First-principles data

Calculations on Ga2PAs [P3m1] with LDA yield an average electron effective mass of 0.15 m_e.
With r²SCAN, we obtain for TiMoN2 [P63/mmc] (remark: without LO-TO splitting) a highest optical phonon frequency at Γ of 597 cm⁻¹.
Calculations on a sheet of MoSSe (-0.75% uniaxial strain in its plane, at right angles to a shortest lattice vector) with HSE06@PBE (remark: doubtful) yield an electron affinity of 3.89 eV.
Calculations on BaCl2 [Pnma] with PET-OMAD-S+D3(BJ) (machine-learned potential) yield a volume of 27.2 Å3/atom. In experiments on BaCl2 (Pnma), the volume is 29.24 Å³/atom (diffraction).
Calculations on Pb3P2As4Cl4 [P3m1] (at 2 GPa) with rev-vdW-DF2 (remark: doubtful) yield a density of states N(E) averaged over approximately E_F ± 0.4 eV of 0.182 states/eV per atom.
Calculations on K2TaNbO6 [P4mm] (-1.6% isotropic strain within the (001) plane) with PET-MAD-S 1.6+D3(BJ) (machine-learned potential) yield a strain energy per atom of 7.264 meV atom⁻¹ and a mean in-plane stress σ_∥ (positive = tensile) of -5.726 GPa.
Calculations on Pb5Sn5S6Te4 [Cm] (-2.4% isotropic strain within the (100) plane) with PET-OMAD-S (machine-learned potential) yield a volume of 26.7 Å3/atom.
With r²SCAN, we obtain for HfTaTiO6 [Imm2] a volume of 10.2 Å3/atom.
With vdW-DF-cx, we obtain for rutile PtO2 a heat of formation of -0.69 eV atom⁻¹. In experiments on PtO2 (phase not stated), the formation enthalpy is -134 kJ/mol, or -0.464 eV/atom (298 K).
With LDA, we obtain for Ni3GeSi2 [Pm] (remark: doubtful: it includes the strain energy of another functional's geometry) a heat of formation of -0.44 eV atom⁻¹.
With LDA, we obtain for ZrTi3O8 [C2/m] (+2% isotropic strain within the (001) plane) a strain energy per atom of 8.383 meV atom⁻¹ and a mean in-plane stress σ_∥ (positive = tensile) of 6.452 GPa.
Calculations on HfSSe [C2/m] (at 4.5 GPa) with PBE+D3(BJ) yield a volume of 20.9 Å3/atom.
Calculations on Hf2TiSiO8 [I-4m2] (+1% biaxial strain in the (001) plane) with LDA yield an out-of-plane strain normal to (001) of -0.634 %.
Calculations on TiTaO4 [P-4m2] with PET-OMat-S (machine-learned potential) yield a frequency of the lowest Γ-point optical mode (negative values denote imaginary frequencies) of -63.17 cm⁻¹.
Calculations on Mn2AsCl [P4mm] ([110], [001] shear strain component = +4.5%) with rev-vdW-DF2 yield a total magnetic moment per atom of 0.00 μ_B/atom.
Calculations on gamma-CuCl (+1.5% biaxial strain in (110), no Poisson relaxation) with GFN1-xTB (tight binding) yield a strain energy per atom of 3.734 meV atom⁻¹ and a mean in-plane stress σ_∥ (positive = tensile) of 1.855 GPa.